Calculated properties

laffittite (AgHgAsS3), biaxially strained by +1.6% in the (010) plane / DFT (r2SCAN) / volume 23 Å³/atom; vs lab value: unstrained AgHgAsS3 (Cc): volume 21.86 Å³/atom (diffraction)
HfSn2SiO8 (space group Pmmm), +1% biaxial strain in the (001) plane / DFT-PBE / hole mass (harmonic mean over directions) 2.164 m_e
HfMo2N3 (space group P-3m1, No. 164) / DFT-PBEsol / density 11.03 g/cm³ / mean distance to the nearest neighbour 2.163 Å / lattice constant a 3.068 Å / lattice constant c 7.620 Å / mean distance from the Mo site to its 6 nearest neighbours 2.179 Å
AgInAsI (space group R3m, No. 160), -4.5% equibiaxial strain in (11-20), other strain components zero / rev-vdW-DF2 / computed band gap 0.3 eV